Crystal	Space group	Case	Functional	WF [eV]	experiment
PtPdMg2	C2/m	(010) face, 7.5 Å thick	r2SCAN	3.7	-
TiPt3	-	(111)-oriented film, ~9 Å thick, outermost Pt replaced by Ni	PBEsol	4.7	-
CrSb	-	(10-10)-oriented film, ~10 Å thick, outermost Sb replaced by P	PBE	4.6	-
2H-TaS2	-	freestanding sheet, 2-layer	PBE+D3(BJ)	5.9	TaS2 (P63/mmc): work function 5.6 eV
1T-RhTe2	P-3m1	(10-10) face, 10.2 Å thick	PBE	4.7	-
CoNiB	Fmmm	(110) surface, 3.6 Å film	PBEsol	4.7	-
Mg3Cd	-	(10-11)-oriented film, ~7 Å thick, outermost Cd replaced by Hg	PBEsol	3.8	-
NiGe	-	(001) film, about 12 Å thick, with Si for the outermost Ge	PBE	4.3	-
InBi	P4/nmm	(100) face, 7.5 Å thick	PBE	4.0	-
bcc Fe	-	(110) face, 4.0 Å thick	PBE	4.8	work function 5.12 eV ((110) face)
NiPdGe2	Pmn21	(100) face, 7.1 Å thick	LDA	4.8	-
Li2PdIn	F-43m	(110) surface, 4.5 Å film	PBEsol	3.7	-
Fe3C	-	(100) film, about 8 Å thick, with Co for the outermost Fe	PBE	4.3	-
CoTe2	-	(010)-oriented film, ~9 Å thick, outermost Te replaced by S	PBE	5.0	-
TiGeSi	Fdd2	(100) face, 6.1 Å thick	PBEsol	4.1	-
Co3Pd	Imm2	(100) face, 5.1 Å thick	PBEsol	4.5	-